Computed values

Task: estimate the HISS result for the (101) surface plane of alpha-tellurium dioxide [P4₁2₁2, tetragonal] (8.1 Å thick film).
Answer: calculated direct gap E_g,dir 3.994 eV
Experiment gives bulk TeO2 (alpha-TeO2 (paratellurite), P41212) a smallest direct gap of 3.79 eV (powder, diffuse reflectance spectroscopy).

Q: What does HSE06 give for the (112̄0) surface plane of LaGa₂Ge₂ [P3̄m1, trigonal] (8.8 Å thick film)?
A: The calculated electronic band gap is 0.00 eV.

Task: estimate the HISS result for a Se atom occupying a Cl lattice site in a sheet of ZrBrCl (with 25% selenium) (remark: doubtful).
Answer: conduction band minimum below the vacuum level 4.29 eV

Task: estimate the HSE06 result for an O atom occupying a F lattice site (7-fold site) in SrAg₆F₈ [R3̄, rhombohedral] (substituted fraction x = 1/24) (remark: doubtful: it includes the strain energy of another functional's geometry).
Answer: energy of substitution 3.20 eV

Q: What does PBEsol give for a Pb atom occupying an Al lattice site in HAlSO₅ [C2/c, monoclinic] (substituted fraction x = 1/4)?
A: The calculated width of the largest electronic gap close to E_F is 4.192 eV and the calculated HOMO-LUMO energy gap ΔE_HL is 0.203 eV.

Q: What does evGW0@r²SCAN give for ordered Ga₀.₅Al₀.₅As₀.₂₅Sb₀.₇₅ [C2, monoclinic]?
A: The calculated width of the largest electronic gap close to E_F is 1.230 eV and the calculated HOMO-LUMO energy gap ΔE_HL is 1.230 eV.

Task: estimate the HSEsol result for the (010) surface of Cu2CdGeSSe3 [Cm] (12.0 Å film).
Answer: calculated electronic band gap 1.58 eV

Q: What does r2SCAN give for V₃Cr₃W₂ [C2, monoclinic]?
A: The mean nearest-neighbour (NN) distance of vanadium for a coordination number of 8 is 2.585 angstrom and the mean nearest-neighbour (NN) distance of chromium for a coordination number of 8 is 2.562 angstrom.

Task: estimate the r²SCAN+D3(BJ) result for a Ti atom occupying a Si lattice site in wurtz-stannite copper zinc silicon sulfide (substituted fraction x = 1/4) (remark: doubtful: it includes the strain energy of another functional's geometry).
Answer: energy of substitution -1.65 eV

Task: estimate the r²SCAN+rVV10+SOC result for the (010) surface plane of RbInP [C2/m, monoclinic] (4.2 Å thick film).
Answer: conduction band minimum below the vacuum level 1.57 eV

Task: estimate the LDA result for a neutral N vacancy (site 4 of 4) in ordered In₁.₅Al₁.₅BN₄ [Cmm2, orthorhombic] (32-atom supercell, referenced to the pure elements) (remark: doubtful: it includes the strain energy of another functional's geometry).
Answer: formation energy E_f 2.20 eV

Q: What does HSE12s give for Ca₃Mg₂In₃ [Immm, orthorhombic]?
A: The D(E) averaged from about 0.2 eV below to about 0.2 eV above E_F is 0.352 states/eV per atom.

Q: What does HSE06 give for a neutral F vacancy (site 3 of 3) in RbBeF₃ [P2₁2₁2₁, orthorhombic] (supercell size: 40 atoms)?
A: The average displacement of first-nearest-neighbor atoms away from the defect site is 0.066 angstrom and the displacement d_max of the most displaced host atom is 0.115 angstrom.

Task: estimate the vdW-DF3-opt1 result for an Al atom occupying a Zn lattice site (next to 3 In and 6 La) in LaZnIn [P31m, trigonal] (substituted fraction x = 1/9) (remark: doubtful: it includes the strain energy of another functional's geometry).
Answer: energy of substitution -0.05 eV

Q: What does r2SCAN give for S substituting for As (site 4 of 5) in Ga7AlP3As5 [Cm] (1 in 10) (remark: doubtful)?
A: The energy of substitution is 0.56 eV.

Q: What does PBEsol give for the (101) surface plane of Y₂RuF₂ [I4/mmm, tetragonal] (13.5 Å thick film) (remark: doubtful)?
A: The D(E) averaged from about 0.2 eV below to about 0.2 eV above E_F is 0.404 states/eV per atom.

Task: estimate the optB86b-vdW result for B substituting for C in CaLa2CBi [P4/mmm] (25% B).
Answer: D(E) averaged from about 0.4 eV below to about 0.4 eV above E_F 0.578 states/eV per atom

Q: What does r²SCAN-L give for Mo₂WVSe₅Te₃ [Pm, monoclinic] (remark: doubtful: it includes the strain energy of another functional's geometry)?
A: The formation enthalpy is -0.50 eV/atom.

Q: What does optB88-vdW give for Co3GaAl3 [R-3m]?
A: The D(E) averaged from about 0.4 eV below to about 0.4 eV above E_F is 0.535 states/eV per atom, the spin polarization near E_F is 8.23 % and the highest spin moment of any atom is 0.234 Bohr magnetons.

Task: estimate the HSE06+D3 result for an isolated sheet of ordered HfS₀.₅Se₁.₅ [Pmn2₁, orthorhombic] (2-layer slab) (remark: doubtful).
Answer: E_vac − E_VBM 6.14 eV

Q: What does LDA give for a Sn atom occupying a Sb lattice site in BiSbAs₂ [R3m, rhombohedral] (substituted fraction x = 1/7) (remark: doubtful: it includes the strain energy of another functional's geometry)?
A: The energy of substitution is -0.32 eV.

Q: What does r2SCAN give for the (101̄1) surface plane of PtPd₂Te₆ [R3̄, rhombohedral] (11.3 Å thick film)?
A: The calculated electronic band gap is 0.00 eV.

Task: estimate the HISS result for the (110) surface plane of FePtCu [Imm2, orthorhombic] (8.6 Å thick film) (remark: doubtful: it includes the strain energy of another functional's geometry).
Answer: surface formation energy 1.49 J/m²

Task: estimate the r2SCAN result for a P atom occupying a S lattice site (site 2 of 6) in Pb₃Cd₅S₆Te₂ [Cm, monoclinic] (substituted fraction x = 1/12).
Answer: energy of substitution 2.19 eV